At the HISS level, Sc2MoN4 (Fddd) shows a computed band gap of 2.1 eV.

As measured, La3Al (P63/mmc) has a band gap of 0 eV (a metal, no gap). At the WC level, La₃Al (#139) shows a computed band gap of 0.0 eV.

In experiments on ZrO2 (Fm-3m), the band gap is 5.8 eV (cubic fluorite, indirect). At the r2SCAN+D3(BJ)-ATM level, cubic ZrO2 (Fm-3m) shows a computed band gap of 3.9 eV.

At the HSE06 level, Ti₂SSeTe₂ (#44) shows a computed band gap of 0.2 eV.

According to WC, Co₂HfSi₂ (#139) (at 2 GPa) has a computed band gap of 0.0 eV.

As measured, InGaP2 (phase not stated) has a band gap of 1.83 eV (p-type layer in tandem cell). At the LDA level, InGaP₂ (#156) (at 1.5 GPa) shows a computed band gap of 0.7 eV.

At the r2SCAN+D3(BJ)-ATM level, NaLi₂Se₂S₇ (#44) shows a computed band gap of 0.0 eV.

At the evGW0@r2SCAN level, LiFeF6 (R-3) (+3.6% shear strain between [0001] and [11-20]) shows a computed band gap of 6.5 eV.

At the LDA level, PbGe₂SSe₂ (#164) shows a computed band gap of 0.0 eV.

At the WC level, YV₂Ga₂ (#139) (at 10 GPa) shows a computed band gap of 0.0 eV.

At the HSE06 level, Si₂C₃ (#119) (at 2.5 GPa) shows a computed band gap of 2.1 eV.

According to r²SCAN, Pb4Mg2S3Se3 (C2/m) (on the lattice of Pb4Cd2S3Se3) has a computed band gap of 1.1 eV.